formula	space group	system	observed	theory	remark	result
IrPd2Zn5	I4/mmm	-	-	GGA-PBEsol	-	bulk modulus 167 GPa
Ti-Pt-Au compound Ti6PtAu	Pm-3	neutral Ti_Au center, 32-atom cell	-	HSE06	-	density of states within about 0.4 eV of the Fermi level 0.836 states/eV per atom
GeSiC	P-3m1	-	-	vdW-DF-cx	-	density of states within about 0.4 eV of the Fermi level 0.105 states/eV per atom
Ag-Cu compound Ag4Cu3	I4/mmm	-	-	r²SCAN	-	lattice constant a 2.858 Å; lattice constant c 25.42 Å; density 9.954 g/cm³; mean distance to the nearest neighbour 2.643 Å; shortest distance between two atoms 2.464 Å
ZrNb2CN2	P-3m1	-	-	r²SCAN	-	density of states within about 0.4 eV of the Fermi level 0.372 states/eV per atom
NbIr	P4/mmm	-	-	r²SCAN	-	density of states within about 0.4 eV of the Fermi level 0.794 states/eV per atom
barium titanium ruthenium oxide (Ba2TiRuO6)	Cmmm	La_Ba center, 1 in 6	-	PET-OMat-S (machine-learned potential)	-	substitution energy -2.10 eV
Ge5Si	P21	(100) surface, 11.8 Å film, hydrogen-capped	-	GAM	-	electron affinity 3.63 eV
CuSO4	-	two-dimensional crystal	-	HSE06	doubtful	calculated widest gap near the Fermi level 3.483 eV
strontium copper oxide (Sr5Cu2O8)	I4/mmm	Ba_Sr center (site 2 of 2), 1 in 15	-	r²SCAN+rVV10+SOC	-	substitution energy 0.66 eV
cadmium zinc selenide (CdZnSe2)	C2	neutral Zn_i center, 36-atom cell	undoped CdZnSe2 (alloy, F-43m): band gap 2.1 eV (experimental value quoted from Adachi's 2009 compilation)	HSE06	-	calculated widest gap near the Fermi level 0.704 eV; calculated gap between filled and empty levels 0.327 eV
lithium copper chloride (LiCu3Cl4)	I-42m	-	-	GFN1-xTB (tight binding)	-	shear modulus (Hill average) 11.74 GPa; Young's modulus (Hill average) 32.58 GPa; elastic constant C11 56.81 GPa; elastic constant C12 43.89 GPa; elastic constant C13 43.64 GPa; elastic constant C33 56.95 GPa